Zn2SnGeP4 [I-4], [100]–[001] shear strain: +2.4%
functional: LDA
energy relative to the unstrained structure: 2.331 meV per atom
shear stress σs: 1.534 GPa

ordered Mg0.75Zn0.25O [Pmmm]
functional: PET-OMat-S+D3(BJ) (machine-learned potential)
directionally averaged lattice thermal conductivity κL at 300 K: 19.30 W/(m K)
orientation-averaged phonon thermal conductivity at 300 K for isotopically pure material: 20.00 W/(m K)

MgCd4SSe4 [R3m]
functional: PBEsol0
cell volume per atom: 26.8 Å³/atom

CdBeSSe [Pmn21], (001)-plane biaxial strain: +2.4%, cell clamped out of plane
functional: GGA-PBEsol
static dielectric constant ε0: 9.8

Mg4N2BrI [R-3m]
functional: GGA-PBEsol
θD from elastic constants: 439.1 K

Ba3SeTe2 [Immm]
functional: GGA-PBEsol
mean electronic dielectric constant ε∞: 6.044
long-wavelength refractive index n∞ averaged over polarisation directions: 2.458

Au2NiGa [P4/mmm]
functional: r²SCAN
cell volume per atom: 15.0 Å³/atom

ZnPb2Br5Cl [Cm]
functional: GGA-PBEsol
cell volume per atom: 29.6 Å³/atom

Ti3Pd5 [P4/mmm]
functional: MEAM (force field)
lowest zone-center optical phonon frequency (negative if imaginary): 80.11 cm⁻¹

CuCd2GaSe4 [I-4]
functional: HSE12s
θD from elastic constants: 229.4 K

Si3GeSn2 [I-4m2], under biaxial strain of +2% in the (001) plane
functional: GGA-PBEsol
remark: without LO-TO splitting
highest-frequency Γ mode without LO–TO splitting: 350 cm⁻¹

YHfZr2 [Cmmm]
functional: PET-MAD-S 1.6 (machine-learned potential)
formation enthalpy: 0.13 eV per atom

Nb5Sn [Cmmm]
functional: r2SCAN+D3(BJ)
DOS near EF (about ±0.2 eV): 0.794 states/eV per atom

KTaO3 [Pm-3m]
functional: HSE06+BSE
refractive index n at 589 nm with electron-hole interaction: 2.348
measured: refractive index 2.24 (cubic perovskite, single crystal, paraelectric phase)

ordered Fe2Sb0.75As0.25 [I4mm]
functional: r²SCAN
density: 7.761 g/cc
average distance from each atom to its closest neighbor: 2.528 Å
lattice parameter a: 5.627 Å
unit-cell parameter c: 11.99 Å
mean As–neighbor distance (9 nearest neighbors): 2.704 Å
mean Sb–neighbor distance (9 nearest neighbors): 2.758 Å

InSiS3 [P-31m], under biaxial strain of -0.5% in the (0001) plane
functional: rVV10
energy relative to the unstrained structure: 0.543 meV per atom
average in-plane stress (σxx + σyy)/2 (tensile > 0): -0.740 GPa

CsNa2Bi [Pmmn]
functional: r²SCAN
formation enthalpy: -0.51 eV per atom

TaPt2 [I4/mmm]
functional: LDA
cell volume per atom: 15.7 Å³/atom
measured: TaPt2 (Cmcm): volume 15.90 Å³/atom (diffraction)

LiAgTe [Cmme]
functional: SCAN
cell volume per atom: 26.7 Å³/atom

Zn4SbPN6 [Cm]
functional: r²SCAN
formation enthalpy: -0.24 eV per atom

Mg4BiSbN6 [Cm]
functional: AM05
electron band mass: 0.17 m_e

TiMn2Ga [Fm-3m], under biaxial strain of +2.4% in the (001) plane
functional: r²SCAN
remark: doubtful
magnetization M: 1.23 μB per atom

Ti3VC3N [R3m]
functional: PET-OMat-S (machine-learned potential)
formation enthalpy: -1.03 eV per atom

Mg2Y3Zn [P-3m1]
functional: optB86b-vdW
theoretical bandgap: 0.00 eV